Simulation summary

Within SevenNet-l3i5 (machine-learned potential), orthorhombic AuPdCoFe (#47) (remark: without LO-TO splitting) is found to have a top zone-centre optical mode of 214 cm⁻¹.

orthorhombic CoNi3Fe3Mn (#25) (pressurized to 3 GPa) was studied in DFT (PBEsol), where its net spin moment equals 1.67 μB/atom.

Within DFT (PBEsol), BaHfH6 (R-3m) is found to have a near-Fermi-level density of states (DOS, window half-width ≈ 0.2 eV) of 0.086 states/eV per atom.

cubic PtKRbI6 (#216) (-0.75% uniaxial deformation along [111]) was studied in HSE06@PBE, where its theoretical energy gap equals 0.92 eV.

trigonal ordered In0.5Al0.5N (#156) ((0001) plane strained biaxially by +1.5%, remaining dimensions unchanged) was studied in DFT (PBE), where its hole effective mass (harmonic mean over directions) equals 0.369 m_e, its ΔE vs. the undeformed cell equals 6.313 meV/atom and its avg. in-plane stress (+ = tension) equals 4.917 GPa.

Within GFN1-xTB (tight binding), trigonal ordered GaP0.5As0.5 (#156) is found to have a cell volume per atom of 23.2 Å³ per atom.

Experimentally, Zr0.5Ti0.5O2 (alloy, Pbcn) has a band gap of 3.65 eV (diffuse reflectance at room temperature). Within DFT-LDA, tetragonal ordered Zr0.5Ti0.5O2 (#115) is found to have a theoretical direct gap Eg,dir of 2.392 eV.

In experiments on unstrained CuAlO2 (delafossite, R-3m), the highest zone-centre phonon is 767 cm⁻¹ (powder, Raman spectroscopy). Within PBEsol+D3(BJ), 2H-CuAlO2 (P63/mmc) (+2.4% biaxial strain in the (0001) plane, other dimensions held) (remark: without LO-TO splitting) is found to have a top zone-centre optical mode of 816 cm⁻¹.

Within DFT (PBEsol), tetragonal PbSnBa2O6 (#123) (-3% biaxial strain parallel to (100)) is found to have a cell volume per atom of 14.2 Å³ per atom.

Within DFT (PBE), trigonal AgRhCs4C4 (#164) is found to have a hole effective mass (harmonic mean over directions) of 4.572 m_e.

tetragonal CdK2F2Cl2 (#123) was studied in PBEsol+D3 (remark: doubtful: it includes the strain energy of another functional's geometry), where its E_form equals -2.13 eV atom⁻¹.

Within DFT (PBEsol), tetragonal In6P3As2Sb (#115) (-2.4% uniaxial deformation along [110]) is found to have an a-axis lattice constant of 4.253 Å, a c of 18.31 Å, a density of 5.284 g/cm^3, a mean NN distance of 2.593 Å, a minimum first-shell coordination distance d_min of In of 2.567 Å and a first-shell In bond distance (max.) of 2.761 Å.

Within rev-vdW-DF2, monoclinic Pt2PAsSe6 (#8) is found to have a near-Fermi-level density of states (DOS, window half-width ≈ 0.2 eV) of 0.570 states/eV per atom.

trigonal Mo3WZr2N6 (#156) (+1% biaxial strain parallel to (11-20)) was studied in DFT (PBEsol), where its near-Fermi-level density of states (DOS, window half-width ≈ 0.4 eV) equals 0.376 states/eV per atom, its ΔE vs. the undeformed cell equals 4.284 meV/atom and its avg. in-plane stress (+ = tension) equals 6.771 GPa.

orthorhombic Ti2PbSrO6 (#44) (-1.5% uniaxial deformation along [001]) was studied in DFT (PBE), where its effective mass of electrons equals 0.77 m_e.

Within DFT (r2SCAN), YInP2 (P4/mmm) is found to have an E_form of -0.91 eV atom⁻¹.